Computed values

HSE06 gives orthorhombic CsK2S4Ta (Cmc2_1, #36) a computed smallest direct gap of 3.63 eV.
HSE06 gives monoclinic Lu5Na2O10Rb3 (C2/m, #12) a computed smallest direct gap of 5.04 eV.
HSE06 gives orthorhombic TaTcTe4 (Pmmn, #59) a computed smallest direct gap of 1.20 eV.
HSE06 predicts that triclinic I5PoTa3 (P-1, #2) has a computed smallest direct gap of 1.16 eV.
r2SCAN gives Rb2BaAu4Te4 (Pmm2) a computed smallest direct gap of 1.22 eV.
HSE06 gives cubic Au3CsS4Ti (P-43m, #215) a computed smallest direct gap of 1.99 eV.
HSE06 gives monoclinic CsSn (C2/c, #15) a computed smallest direct gap of 1.59 eV.
r2SCAN+rVV10 predicts that orthorhombic BrCl2Fe (Pnnm, #58) has a computed smallest direct gap of 1.07 eV.
HSE06+D3 gives trigonal FOY (P-3m1, #164) a computed smallest direct gap of 6.68 eV, a mass density of 5.21 g cm⁻³ and a decomposition energy (negative if stable) of 38 meV atom⁻¹. In experiments on FOY (R-3m), the band gap is 7.2 eV (powder). In experiments on FOY (phase not stated), the density is 5.18 g/cm³.
r2SCAN predicts that cubic IrNbSi (F-43m, #216) has a computed smallest direct gap of 1.25 eV.
HSEsol predicts that cubic Br6Cs2Pb (Fm-3m, #225) has a computed smallest direct gap of 1.36 eV, a computed band gap with SOC of 1.27 eV, a mass density of 4.88 g cm⁻³ and a decomposition energy (negative if stable) of 17 meV atom⁻¹.
HSE06 predicts that tetragonal Cs6I2PtSe (P4mm, #99) has a computed smallest direct gap of 2.42 eV.
HSE06 predicts that orthorhombic AgF4Tm (Pmn2_1, #31) (remark: 4f levels left out) has a computed smallest direct gap of 4.46 eV.
HSE06 predicts that orthorhombic RbS (Immm, #71) has a computed smallest direct gap of 2.96 eV.
r2SCANh predicts that monoclinic F27Ti7 (C2, #5) has a computed smallest direct gap of 1.87 eV and a mass density of 2.08 g cm⁻³.
HSE06 predicts that monoclinic BiO3SeTa (P2_1/m, #11) has a computed smallest direct gap of 2.06 eV.
HSE06 gives cubic Cu3I4Li (P-43m, #215) a computed smallest direct gap of 3.23 eV.
r2SCAN gives TiO2 (Fd-3m) a computed smallest direct gap of 2.23 eV. Experiment gives TiO2 (anatase, I41/amd) a smallest direct gap of 3.98 eV (experiment quoted from earlier work).
HSE06 gives 2H-LiSe2Ta (P6_3/mmc, #194) a computed smallest direct gap of 1.81 eV.
HSE06 predicts that monoclinic Br4PdRb2 (C2/m, #12) has a computed smallest direct gap of 2.89 eV.
r2SCAN+U+rVV10 gives K3Na2Mn5O10 (P21/m) a computed smallest direct gap of 2.21 eV.
HSE06 predicts that LiBe2(BO3)F2 (C2) has a computed smallest direct gap of 8.65 eV.
HSE06 predicts that cubic Ra3SrTe4 (Pm-3m, #221) has a computed smallest direct gap of 2.54 eV.
r2SCAN+rVV10 gives KCrO2 (R-3m) a computed smallest direct gap of 2.95 eV.
r2SCAN predicts that cubic C6Cs2N6ReSc (Fm-3m, #225) (spin polarisation off) has a computed smallest direct gap of 2.41 eV.
HSE06 predicts that cubic Ba2GeO6Th (Fm-3m, #225) has a computed smallest direct gap of 5.99 eV, a computed band gap with SOC of 5.74 eV, a mass density of 7.58 g cm⁻³ and a decomposition energy (negative if stable) of 146 meV atom⁻¹.
HSE06 gives tetragonal CaHI (P4/nmm, #129) a computed smallest direct gap of 4.52 eV.
r2SCAN+U predicts that rhombohedral Mn2MoO6Ta (R3, #146) has a computed smallest direct gap of 3.08 eV.
HSE06 predicts that trigonal Br3RbTl2 (P-3m1, #164) has a computed smallest direct gap of 3.71 eV.
HSE06 gives trigonal Al2BeO4 (P-3m1, #164) a computed smallest direct gap of 8.41 eV and a mass density of 3.69 g cm⁻³. In the lab, Al2BeO4 (chrysoberyl, Pnma) shows a band gap of 9.0 eV (single crystal) and a density of 3.76 g/cm³ (298 K).
HSE06 predicts that tetragonal AsINa4 (I4_1/amd, #141) has a computed smallest direct gap of 1.45 eV.
HSE06 gives monoclinic Ba2BiN2Nb (P2_1/m, #11) a computed smallest direct gap of 1.61 eV.